DFT results

compound & symmetry & case & functional & E$_{form}$ [eV per atom] & lab value \\
\hline
C$_{2}$N$_{4}$S$_{2}$ & C2/m & - & rev-vdW-DF2 & 0.34 & - \\
BiBrTe & P3m1 & - & DFT-r2SCAN & -0.56 & formation enthalpy = -127.2 kJ/mol, or -0.4394 eV/atom (298 K, from decomposition vapour pressure data) \\
CsCl-type AgGd & - & - & DFT-r2SCAN & -0.27 & - \\
LiV3O4 & Pmmm & - & r²SCAN+U & -2.31 & - \\
CoCuGa$_{2}$Hf$_{2}$ & P3m1 & - & DFT-r2SCAN & -0.42 & - \\
B$_{2}$F$_{8}$LiNa & R32 & - & DFT-HSE06 & -3.06 & - \\
Cs$_{2}$CuS$_{4}$Ta & Fddd & - & HSEsol & -1.26 & - \\
Ba2I3Br & C2/m & - & DFT-HSE06 & -2.11 & - \\
I$_{3}$Y & R$\bar{3}$ & - & HSE06+D3 & -1.61 & formation enthalpy = -137 kcal/mol (298 K) \\
F$_{3}$Mn & C2/m & - & PBE+U & -2.69 & F3Mn (C2/c): formation enthalpy = -2.7753 eV/atom (298 K) \\
Magnéli phase O$_{9}$V$_{5}$ & - & - & r²SCAN+U & -2.50 & formation enthalpy = -3380.4 kJ/mol (298 K) \\
Eu2MgAg & Amm2 & - & DFT-PBE & -0.17 & - \\
Cu$_{4}$K$_{2}$S$_{3}$ & P6$_{3}$/mcm & - & r²SCAN+rVV10 & -0.53 & - \\
LaFe2H7 & P6/mmm & no spin & DFT-r2SCAN & -0.01 & - \\
CoSO4 & Cmcm & - & r²SCAN+U & -1.55 & formation enthalpy = -888 kJ/mol (powder, 298.15 K, calorimetry) \\
Sr3Bi2Fe2O9 & Fmm2 & - & DFT-r2SCAN & -2.09 & - \\
RbOH·2H$_{2}$O & Pmm2 & - & r²SCAN+rVV10 & -1.21 & RbOH(H2O)2 (phase not stated): formation enthalpy = -250.8 kcal/mol, or -1.208 eV/atom (298 K) \\
KFeS2 & C2/c & - & DFT-r2SCAN & -1.04 & - \\
CaH$_{4}$K$_{2}$ & I4/mmm & - & DFT-r2SCAN & -0.43 & - \\
TlAl3Te5 & Cmc21 & - & r²SCAN+rVV10 & -0.50 & - \\
Ta2Os5SiB2 & P4/mbm & - & DFT-PBE & -0.47 & - \\
Hg$_{2}$Pd$_{3}$S$_{6}$V & P$\bar{3}$m1 & - & DFT-r2SCAN & -0.52 & - \\
VMnP2 & Pmc21 & - & DFT-r2SCAN & -0.72 & - \\
Ga$_{2}$P$_{4}$Sr$_{3}$ & C2/c & - & DFT-r2SCAN & -1.05 & - \\
BiCsNa$_{2}$ & Fm$\bar{3}$m & - & r²SCAN+rVV10 & -0.48 & - \\
PdH & Fm-3m & - & DFT-r2SCAN & -0.06 & - \\
CoMn3O4 & I-42m & - & r²SCAN+U & -1.78 & - \\
CsFe2As2 & I4/mmm & - & DFT (LDA) & -0.33 & - \\
PbPt2O6 & C2/c & - & DFT-r2SCAN & -0.66 & - \\
Rb2AgVS4 & Fddd & - & r²SCAN+rVV10 & -1.12 & - \\
BCo$_{4}$Lu & P6/mmm & - & DFT-r2SCAN & -0.24 & - \\
AlIr$_{2}$Zr & P6$_{3}$/mmc & - & DFT-PBE & -0.84 & - \\